compound; symmetry; system; functional; remark; result; experimental value
Mg₃P₂; Pn3̄m, no. 224; -; PBEsol; -; mh* (harmonic average over directions) 0.613 m_0; -
InGaNAs; R3m, no. 160; -; PBE; -; bulk modulus 67 GPa; -
SnSi₅C₆; P31m, no. 157; Fe at the Si position (site 2 of 2), 1/15 substitution; r2SCAN; -; ΔE_sub 3.57 eV; -
Fe; I4/mmm, no. 139; Ni at a substitutional site, 12.5% Ni doping, +3% biaxial strain in the (001) plane; AM05; -; "D(E) averaged from about 0.4 eV below to about 0.4 eV above EF 0.906 states/eV per atom; DOS spin polarization near EF -32.67 %; total spin magnetic moment of the cell 18.88 μB; largest local magnetic moment (spin contribution) 2.656 μB"; -
TaNbC; P2/m, no. 10; neutral missing Nb atom, 24-atom supercell; LDA; -; "mean outward relaxation of the nearest neighbours around the defect 0.061 angstrom; displacement d_max of the most displaced host atom 0.085 angstrom"; -
Ca₃AsPO₈; R3m, no. 160; -; PBE; -; volume per atom 12.6 Å3/atom; -
ZrO₂; P4₂/nmc, no. 137; neutral native Zr interstitial, (001)-oriented, in-plane biaxial strain of -1.2%, supercell size 24 atoms; PBEsol; -; displacement d_max of the most displaced host atom 0.208 angstrom; -
ilmenite MgSnO₃; -; -; PBE; -; formation enthalpy -2.06 eV per atom; -
2H-SnS2; P-3m1; sheet, 1 layer; r2SCAN+D3(BJ); -; formation enthalpy -0.51 eV per atom; -
Sb₂S₃; C2/m, no. 12; two-dimensional (2D) nanosheet, 3-layer; SCAN; -; calculated Eg 1.09 eV; bulk Sb2S3 (orthorhombic stibnite, Pnma): band gap = 1.7 eV (single crystal, optical absorption)
GeSi₃; R3m, no. 160; (112̄0) surface plane, d_slab = 7.8 Å, hydrogen termination; r2SCAN; -; electron affinity χ 3.40 eV; -
PbSn₂SSe₂; P3m1, no. 156; Sb at the Pb position, 1/4 substitution; AM05; doubtful: it includes the strain energy of another functional's geometry; ΔE_sub 1.24 eV; -